DFT results

Compound & Symmetry & Case & expt. & Functional & Volume [Å³/atom] \\
\hline
InGa₄P₄Sb & R3m & -0.5% uniaxial strain along [0001] & - & GGA-PBEsol & 23 \\
In₃Ga₄AlAs₈ & Pm & +2% biaxial strain in the (001) plane & - & r²SCAN & 26 \\
Ag₂PtGa & F4̄3m & - & - & DFT-LDA & 15 \\
hcp Fe & P63/mmc & -1.5% uniaxial strain along [11-20] & unstrained Fe (Im-3m): volume = 11.70 Å³/atom (8 K, diffraction) & EAM (force field) & 12 \\